First-principles data

Q: What does optB88-vdW give for Sr$_2$TiSnO$_6$ [I4/m]?
A: The mean atomic volume is 13 Å³ per atom.

Task: estimate the MACE-MPA-0 (machine-learned potential) result for Mn$_3$Fe$_3$GaGe [P4mm] (+0.75% biaxial strain in the (001) plane).
Answer: mean atomic volume 12 Å³ per atom

Task: estimate the DFT (PBEsol) result for ordered PtSi$_{0.25}$Ge$_{0.75}$ [Pm] (+1% biaxial strain in the (010) plane).
Answer: mean atomic volume 16 Å³ per atom

Q: What does DFT (PBEsol) give for MnP-type NiSi [Pnma] (-0.5% uniaxial strain along [010])?
A: The mean atomic volume is 12 Å³ per atom.
In the lab, unstrained NiSi (Pnma) shows a volume of 12.15 Å³/atom (diffraction).

Q: What does DFT (PBE) give for La$_2$Mn$_9$Ru$_5$ [I$\bar{4}$2m]?
A: The mean atomic volume is 16 Å³ per atom.

Q: What does DFT (PBE) give for RuO2 [P42/mnm]?
A: The mean atomic volume is 11 Å³ per atom.
In experiments on RuO2 (P42/mnm), the volume is 10.45 Å³/atom (diffraction).

Q: What does DFT (PBEsol) give for rock-salt YAs (at 1.5 GPa)?
A: The mean atomic volume is 23 Å³ per atom.
In the lab, YAs (Fm-3m) at ambient pressure shows a volume of 24.21 Å³/atom (diffraction).

Task: estimate the MACE-MPA-0 (machine-learned potential) result for MnFe$_2$Co [Immm].
Answer: mean atomic volume 12 Å³ per atom

Q: What does DFT (PBEsol) give for Ge5Si3 [P3m1] (+1.2% uniaxial strain along [1-100])?
A: The mean atomic volume is 22 Å³ per atom.

Q: What does r2SCAN meta-GGA give for rock-salt LiCl [Fm$\bar{3}$m] (-2% biaxial strain in the (001) plane)?
A: The mean atomic volume is 16 Å³ per atom.
Measurements on unstrained LiCl (Fm-3m) find a volume of 17.00 Å³/atom (diffraction).

Q: What does DFT (PBEsol) give for ordered Ge$_{0.25}$Si$_{0.75}$O$_2$ [R3m]?
A: The mean atomic volume is 18 Å³ per atom.

Q: What does DFT (PBE) give for TaCo6Ge6 [P6/mmm]?
A: The mean atomic volume is 13 Å³ per atom.

Q: What does DFT (PBEsol) give for ordered Cd$_{0.75}$Hg$_{0.25}$Se [Cm]?
A: The mean atomic volume is 28 Å³ per atom.

Task: estimate the PET-OMat-S (machine-learned potential) result for VWO$_5$ [Pmma].
Answer: mean atomic volume 12 Å³ per atom

Task: estimate the DFT (PBEsol) result for Cd₂AsBr [No. 156].
Answer: mean atomic volume 30 Å³ per atom

Q: What does PET-OMat-S+D3(BJ) (machine-learned potential) give for ordered Hf$_{0.75}$Zr$_{0.25}$O$_2$ [P$\bar{4}$m2]?
A: The mean atomic volume is 11 Å³ per atom.

Task: estimate the PBE+D3(BJ) result for NbMo$_3$S$_8$ [P$\bar{6}$m2] (-3% biaxial strain in the (0001) plane).
Answer: mean atomic volume 17 Å³ per atom

Task: estimate the MACE-MPA-0 (machine-learned potential) result for SiO$_2$ [Pccn] (+0.8% biaxial strain in the (100) plane).
Answer: mean atomic volume 14 Å³ per atom
In experiments on unstrained SiO2 (P3221), the volume is 12.58 Å³/atom (298 K, diffraction).

Task: estimate the DFT (PBE) result for In$_2$GaAlN$_4$ [P3m1] (at 6 GPa).
Answer: mean atomic volume 13 Å³ per atom

Q: What does DFT (PBEsol) give for Mg$_4$SnGeSi$_2$N$_8$ [P1] (+2% uniaxial strain along [001])?
A: The mean atomic volume is 12 Å³ per atom.

Task: estimate the DFT-LDA result for pyrite-type CdSe$_2$ [Pa$\bar{3}$].
Answer: mean atomic volume 24 Å³ per atom

Q: What does DFT-LDA give for In$_4$PAs$_2$Sb [Pmm2] (-1.2% biaxial strain in the (001) plane)?
A: The mean atomic volume is 28 Å³ per atom.

Task: estimate the DFT (PBEsol) result for ordered In$_{0.5}$Al$_{1.5}$O$_3$ [R3].
Answer: mean atomic volume 9 Å³ per atom

Task: estimate the optB88-vdW result for Bi$_2$O$_2$Te [R3m] (at 4 GPa).
Answer: mean atomic volume 21 Å³ per atom